Calculated properties

As measured, ScRu (Pm-3m) has a volume of 16.43 Å³/atom (diffraction).
Task: estimate the revTPSS result for B2 ScRu (Pm-3m).
Answer: cell volume per atom 16.1 Å³/atom

Task: estimate the PBEsol result for orthorhombic LaYO3.
Answer: cell volume per atom 14.9 Å³/atom

Task: estimate the MACE-MPA-0 (machine-learned potential) result for CoCu (Cmmm) (at 5 GPa).
Answer: cell volume per atom 11.3 Å³/atom

Experimentally, PbSe (Fm-3m) has a volume of 28.71 Å³/atom (diffraction).
Task: estimate the GFN1-xTB (tight binding) result for B1 PbSe.
Answer: cell volume per atom 26.0 Å³/atom

As measured, CuCl (F-43m) has a volume of 19.90 Å³/atom (diffraction).
Q: What does GFN1-xTB (tight binding) give for zinc-blende CuCl (F-43m)?
A: The cell volume per atom is 20.9 Å³/atom.

Q: What does PBEsol give for TaCo (Pm-3m) (remark: not the ground state)?
A: The cell volume per atom is 14.0 Å³/atom.

Task: estimate the PBEsol result for HgCd2SeTe2 (P3m1).
Answer: cell volume per atom 32.3 Å³/atom

Task: estimate the PET-MAD-S 1.6 (machine-learned potential) result for SnSi (Pmma).
Answer: cell volume per atom 27.0 Å³/atom

Measurements on unstrained Nb2O5 (C2/c) find a volume of 11.91 Å³/atom (diffraction).
Task: estimate the PBEsol result for B-Nb2O5 (C2/c) (+0.8% uniaxial strain along [010]).
Answer: cell volume per atom 12.0 Å³/atom

Q: What does PBE give for HfZrMo4 (F-43m) (-2% uniaxial strain along [001])?
A: The cell volume per atom is 18.1 Å³/atom.

Q: What does LDA give for W3MoS7Se (P3m1) (+2% biaxial strain in the (0001) plane)?
A: The cell volume per atom is 18.0 Å³/atom.

Task: estimate the PET-OMat-S (machine-learned potential) result for Sc5InN6 (C2/m).
Answer: cell volume per atom 11.8 Å³/atom

In experiments on Cu2ZnSnS4 (I-4), the volume is 20.02 Å³/atom (293 K, diffraction).
Q: What does PET-OMat-S (machine-learned potential) give for Cu2ZnSnS4 (I-4)?
A: The cell volume per atom is 20.3 Å³/atom.

Q: What does PBEsol give for MnCo3PbSi3 (R3)?
A: The cell volume per atom is 12.6 Å³/atom.

Task: estimate the PET-OMat-S (machine-learned potential) result for Cs4PtPd (R-3m).
Answer: cell volume per atom 48.7 Å³/atom

Q: What does PET-OMAD-S (machine-learned potential) give for Sn3SiGe4 (Amm2) (+0.8% uniaxial strain along [001])?
A: The cell volume per atom is 26.7 Å³/atom.